Simulation summary

formula	space group	case	observed	functional	remark	result
tetragonal MgCdTeSe	P4/mmm, tetragonal	1/1 superlattice	-	PBEsol	-	D(E) averaged from about 0.4 eV below to about 0.4 eV above EF 0.222 states/eV per atom
CdTi2Si	R-3m	-	-	r2SCAN	-	calculated density 5.261 g/cm³; nearest-neighbor distance averaged over all atoms 2.586 Å; lattice constant a 3.441 Å; cell length c 21.82 Å; mean interatomic distance between silicon and its 6 nearest neighbouring atoms 2.466 Å
tetragonal Sc4Ru2LiCu	P4/nmm, tetragonal	2/2 superlattice	-	r2SCAN	-	cell volume per atom 16.9 A^3/atom
hexagonal titanium(II) sulfide	P6_3/mmc, hexagonal	-	-	LDA	-	calculated E_gap 0.00 eV
tetragonal SrFeCoP2	I-4m2, tetragonal	-	-	MACE-MPA-0 (machine-learned potential)	-	B0 92 GPa
YNi2Si2	P4/nmm	-	YNi2Si2 (I4/mmm): volume = 14.97 Å³/atom (diffraction)	PBEsol	-	cell volume per atom 14.4 A^3/atom
Li2AgAuP4	P1	1 + 1 superlattice	-	PBEsol	-	mean interatomic distance between silver and its 2 nearest neighbouring atoms 2.414 Å
rhombohedral NbSeSH	R3m, rhombohedral	1/1 superlattice	-	HSE06+D3(BJ)	-	cell volume per atom 14.7 A^3/atom
rhombohedral ZnCdC2N4	R-3m, rhombohedral	1/1 superlattice	-	PBEsol	-	cell volume per atom 11.8 A^3/atom
Hf3Ti3Au2	Pmmm	1 + 1 superlattice	-	PBEsol	-	D(E) averaged from about 0.4 eV below to about 0.4 eV above EF 0.913 states/eV per atom
rhombohedral Ca4Cu3Ag3Ga2	R-3m, rhombohedral	2/2 superlattice	-	PET-OMat-S (machine-learned potential)	-	cell volume per atom 20.3 A^3/atom
orthorhombic Ba2Sr2Hg3Ga	Pmm2, orthorhombic	1/1 superlattice	-	PET-OMat-S (machine-learned potential)	-	Debye characteristic temperature from elastic data 108.2 K
LaYMnRh2	Pmmm	1 + 1 superlattice	-	BEEF-vdW	-	magnetic moment per atom 0.77 μB/atom
trigonal K2ScInO4	P-3m1, trigonal	1/1 superlattice	-	LDA	-	reciprocal of the direction-averaged inverse hole effective mass 1.205 mₑ
Zr4Ag	I4/mmm	-	-	r2SCAN	-	formation energy per atom -0.04 eV/atom
monoclinic TaNbGaC	Pm, monoclinic	1/1 superlattice	-	r2SCAN	-	formation energy per atom -0.62 eV/atom
Sn3Pb3Se2Te4	Pm	-	-	HSE06	-	mean interatomic distance between selenium and its 6 nearest neighbouring atoms 3.105 Å
NiAs-type AuSn	-	-	-	r2SCAN	-	B0 85 GPa
CoPdMnNi	R3m	1 + 1 superlattice	-	vdW-DF-cx	doubtful	magnetic moment per atom 0.23 μB/atom
orthorhombic BaSrMgZnSi2	Pmm2, orthorhombic	1/1 superlattice	-	r2SCAN	-	cell volume per atom 25.7 A^3/atom
AuCuAgS2	P4/mmm	1 + 1 superlattice	-	PBEsol+SOC	-	D(E) averaged from about 0.4 eV below to about 0.4 eV above EF 0.221 states/eV per atom
tetragonal Lu2BiO2	I4/mmm, tetragonal	-	-	LDA	-	D(E) averaged from about 0.4 eV below to about 0.4 eV above EF 0.116 states/eV per atom
rock-salt cadmium telluride	Fm-3m, cubic	-	-	LDA	-	D(E) averaged from about 0.4 eV below to about 0.4 eV above EF 0.423 states/eV per atom
Pt2Ag5Au5	Pmma	2 + 2 superlattice	-	PBEsol	-	formation energy per atom -0.01 eV/atom